At the sX-LDA level, ordered HgSe₀.₅Te₀.₅ (Pmmn, no. 59) shows a calculated band gap of 0.00 eV.

At the PET-MAD-S 1.6 (machine-learned potential) level, ordered SnPtS₃.₅Te₀.₅ (Cm, no. 8) shows a bulk modulus of 47 GPa.

According to mTASK, ZnO has a calculated band gap of 2.13 eV. As measured, ZnO (P63mc) has a band gap of 3.37 eV (powder, 10 K, photoluminescence).

According to PBEsol, La₄Zn₃Ga (R3̄m, no. 166) has a lowest optical phonon at the zone centre (negative if imaginary) of 61.88 cm⁻¹.

At the SCAN level, LaNiCu₂ (R3m, no. 160) (remark: doubtful: it includes the strain energy of another functional's geometry) shows a formation energy of -0.20 eV/atom.

According to r2SCAN-L, Ba₂TaSnO₆ (P4/mmm, no. 123) (at p = 16 GPa) has a volume of 13.1 Å³/atom.

According to PBEsol, SnO₂ (P3₂21, no. 154) has a formation energy of -1.35 eV/atom. Measurements on SnO2 (P42/mnm) find a formation enthalpy of -577.6 kJ/mol, or -1.995 eV/atom (298 K).

At the PBEsol level, VMo₃N₄ (P6̄m2, no. 187) shows a resistivity at 300 K of 18.2 μΩ cm.

According to PBEsol+D3, AgGaSe₂ (P4₂/m, no. 84) has a formation energy of -0.28 eV/atom. In experiments on AgGaSe2 (I-42d), the formation enthalpy is -239.4 kJ/mol, or -0.6203 eV/atom (298 K, EMF).

At the r²SCAN level, HfTiMoPt (I4/mmm, no. 139) shows a density of 12.74 g/cm³, a mean distance to the nearest neighbour of 2.778 Å, a lattice constant a of 4.606 Å, a lattice constant c of 12.71 Å, a mean distance from Hf to its 14 nearest neighbours of 2.980 Å and a mean distance from Ti to its 14 nearest neighbours of 2.987 Å.

According to HSE06, Sc3In4Si2 (P-62m) has a volume of 21.1 Å³/atom.

At the PBEsol level, ordered Zn₁.₅Cd₀.₅OS (C2, no. 5) (remark: without LO-TO splitting) shows a highest zone-center phonon of 464 cm-1.